DFT results

| Crystal | Space group | Case | Method | Remark | Result | measured |
|---|---|---|---|---|---|---|
| Rb₂MgCdF₆ | Fm3̄m | +1% isotropic strain within the (001) plane | HSE06 | - | calculated lowest direct bandgap 7.176 eV; strain energy E_s 0.980 meV per atom; average in-plane stress (tensile positive) 1.261 GPa | - |
| KrF₃ | P2₁/c | - | r²SCAN+D4 | - | calculated lowest direct bandgap 3.064 eV | - |
| chalcopyrite CuAlSe₂ | - | -1% [001] uniaxial strain | HSE06 | - | calculated lowest direct bandgap 2.307 eV; m_h* (harmonic average over directions) 0.473 m_e; strain energy E_s 0.376 meV per atom; uniaxial normal stress (compression negative) -0.521 GPa | unstrained CuAlSe2 (chalcopyrite, I-42d): band gap 2.7 eV (298 K) |
| MgSnO₂ | Imma | lattice parameters set to CdSnO₂ values | HSE06+D3 | - | calculated lowest direct bandgap 2.739 eV | - |
| YScTl₂Se₄ | P2/m | - | r²SCAN | - | calculated lowest direct bandgap 1.170 eV | - |
| C₂HgN₂O₂ | Cmce | external pressure of 4.5 GPa | CAM-B3LYP | - | calculated lowest direct bandgap 7.925 eV | C2HgN2O2 (Cmce) at ambient pressure: optical gap 4.4 eV (optical measurement) |
| Mg₃Cd₂ZnSe₆ | P3m1 | - | PBEsol0 | - | calculated lowest direct bandgap 2.717 eV | - |
| C₇H₁₂Cl₆N₆O₆ | C2 | external pressure of 3 GPa | r²SCAN+D3(BJ) | - | calculated lowest direct bandgap 4.187 eV | - |
| Ca₃Cu₂Hg₂P₄ | P3̄m1 | - | evGW0@r²SCAN | doubtful | calculated lowest direct bandgap 0.667 eV | - |
| AuGaCl₄ | I4̄ | - | GW (G₀W₀@r²SCAN) | - | calculated lowest direct bandgap 4.340 eV | - |
| PbSnO₃ | C2/m | - | HSE06 | - | calculated lowest direct bandgap 3.144 eV; median energy of optical excitations 7.595 eV | PbSnO3 (Fd-3m): band gap 2.8 eV (powder, UV-vis diffuse reflectance) |
| Sr₂CaSe₃ | Cmcm | shear strain of +1.12% between the [001] and [010] directions | r²SCAN | - | calculated lowest direct bandgap 2.270 eV | - |
| CS₂ | P4₂/mnm | external pressure of 1.5 GPa | PBEsol+D3(BJ) | - | calculated lowest direct bandgap 2.514 eV | - |
| ZnBr₂ | P3̄m1 | - | BEEF-vdW | - | calculated lowest direct bandgap 3.165 eV | - |
| Sc₄N₂Te₃ | Pnma | -1.5% [100] uniaxial strain | r²SCANh | - | calculated lowest direct bandgap 1.902 eV | - |
| C₂H₄Bi₄ | Cc | - | r²SCAN+D3(BJ) | - | calculated lowest direct bandgap 0.915 eV | - |
| RbK₂Cu₃P₂ | R3̄m | +1.5% [112̄0] uniaxial strain | r²SCAN+rVV10 | - | calculated lowest direct bandgap 1.399 eV | - |
| Ba₃In₂O₆ | I4/mmm | -2.4% isotropic strain within the (001) plane | SCAN0 | - | calculated lowest direct bandgap 4.068 eV; median energy of optical excitations 10.81 eV | - |
| Zn₅SnS₅Se | Pm | - | PBEsol | - | calculated lowest direct bandgap 1.562 eV | - |
| C₁₀H₁₀Br₄N₂Zn | P2₁/c | - | LDA | - | calculated lowest direct bandgap 1.656 eV | - |
| PbH3Cl | Cmc21 | at 1 GPa | GLLB-SC | - | calculated lowest direct bandgap 6.098 eV | - |
| SiO2 | P212121 | - | HSE06 | - | calculated lowest direct bandgap 7.400 eV | SiO2 (P42/mnm): optical gap 8.75 eV (single crystal, 290 K, optical absorption threshold) |
| COS | R3m | +1% isotropic strain within the (101̄0) plane | HSE06+D3 | - | calculated lowest direct bandgap 6.397 eV | - |
| SrZrN₂ | R3̄m | - | GW (G₀W₀@HSE06) | - | calculated lowest direct bandgap 1.659 eV | - |
| InGa₃P₂As₂ | R3m | external pressure of 8 GPa | r²SCAN | - | calculated lowest direct bandgap 0.886 eV | - |
| 1T-PtS₂ | P3̄m1 | shear strain of +1.12% between the [11̄00] and [0001] directions | r²SCAN+D3(BJ)-ATM | - | calculated lowest direct bandgap 1.102 eV | - |
| FeSi-type RuSi | P213 | +1.5% biaxial strain in the (111) plane | MN15-L | - | calculated lowest direct bandgap 0.408 eV | unstrained RuSi (P213): band gap 0.26 eV (electrical transport) |
| Mg₄ZnHgAs₄ | P3m1 | -4.5% [0001] uniaxial strain | HSE06 | - | calculated lowest direct bandgap 0.784 eV; median energy of optical excitations 4.051 eV; strain energy E_s 13.01 meV per atom; uniaxial normal stress (compression negative) -4.348 GPa | - |
| hexagonal Al₄SiC₄ | - | -2% [0001] uniaxial strain | PBEsol | - | calculated lowest direct bandgap 1.644 eV | unstrained Al4SiC4 (hexagonal wurtzite-type Al4SiC4, P63mc): smallest direct gap 3.2 eV (phase modulated spectroscopic ellipsometry) |
| Ga₇P₂As₃Sb₂ | Cm | - | HSE06 | - | calculated lowest direct bandgap 0.936 eV; median energy of optical excitations 4.519 eV | - |
| Li₃NbO₄ | P2/c | - | HSE06 | - | calculated lowest direct bandgap 5.673 eV | - |
| ZrSnSe₂S₂ | P4̄ | - | optB86b-vdW | - | calculated lowest direct bandgap 1.137 eV | - |